First-principles data

Compound  Symmetry  System  Method  Remark  Result  expt.
Zn₂SeS  P3m1  uniaxial ε_[112̄0] = +2%, ε_⊥ = 0  Stillinger-Weber (force field)  -  energy relative to the unstrained cell 3.212 meV/atom; uniaxial stress, positive in tension 2.391 GPa  -
Zn₆GaAl₃O₁₂  Cm  -  r²SCAN  -  lattice constant a 27.74 Å; lattice constant b 3.129 Å; lattice constant c 5.416 Å; density 5.202 g/cm³; mean distance to the nearest neighbour 1.927 Å; β of the conventional cell 93.73 °  -
MgGeN₂ (magnesium germanium nitride)  R3̄m  -  MACE-MPA-0+D3(BJ) (machine-learned potential)  without LO-TO splitting  highest zone-center phonon frequency 642 cm-1  -
YF (yttrium monofluoride)  -  sheet  r²SCAN  -  density of states within about 0.2 eV of the Fermi level 1.577 states/eV per atom  -
CaNa₂ZrS₄  Pc  -  GGA-PBE  doubtful: it includes the strain energy of another functional's geometry  formation energy -1.55 eV/atom  -
cubic double perovskite barium magnesium tungstate  -  -1.5% [001] uniaxial strain  MACE-MPA-0 (machine-learned potential)  without LO-TO splitting  highest zone-center phonon frequency 779 cm-1  unstrained Ba2MgWO6 (Fm-3m): highest zone-centre phonon 813 cm⁻¹ (powder, Raman)
Pb₃ZrTi₂O₉  P4mm  -  GGA-PBE  doubtful: it includes the strain energy of another functional's geometry  formation energy -2.42 eV/atom  -
HfNbTi2O8  Cm  -0.8% biaxial strain in the (100) plane  GGA-PBEsol  -  lattice constant a 12.52 Å; lattice constant b 3.871 Å; lattice constant c 6.621 Å; density 5.351 g/cm³; mean distance to the nearest neighbour 1.902 Å; shortest distance from Hf to its first shell of neighbours 1.971 Å  -
fcc calcium  Fm3̄m  -1% [001] uniaxial strain  MEAM (force field)  -  volume 43.4 Å³/atom  unstrained Ca (Fm-3m): volume 43.34 Å³/atom (diffraction)
Sn₃Ge₃N₈  R3  -  vdW-DF-cx  doubtful: it includes the strain energy of another functional's geometry  formation energy 0.03 eV/atom  -
CrO3  Ama2  +1.5% uniaxial strain along [001], other dimensions held  PBE+D3(BJ)  -  mean distance to the nearest neighbour 1.626 Å; shortest distance from O to its first shell of neighbours 1.581 Å; longest distance from O to its first shell of neighbours 1.756 Å  -
In2GaP3  Imm2  -0.75% uniaxial strain along [100]  GLLB-SC  -  mean electron effective mass 0.11 m_e  -
Ba₂ZrSnO₆  P4/mmm  -  GGA-PBEsol  -  calculated band gap 3.54 eV  BaZr0.5Sn0.5O3 (alloy, Pm-3m): band gap 4.2 eV (UV-vis diffuse reflectance at room temperature)
MoO2  P42nm  on the lattice of MnO2  GGA-PBE  -  mean distance to the nearest neighbour 1.850 Å; mean distance from the Mo site to its 6 nearest neighbours 1.910 Å  -
AsCl₃ (arsenic trichloride)  P2₁2₁2₁  -  rVV10  doubtful: it includes the strain energy of another functional's geometry  formation energy -0.86 eV/atom  -
BP (boron phosphide)  P6̄m2  -  r2SCAN+rVV10  -  elastic constant C33 25.59 GPa; elastic constant C44 5.06 GPa; Poisson's ratio (Hill average) 0.231  BP (F-43m): Poisson's ratio 0.19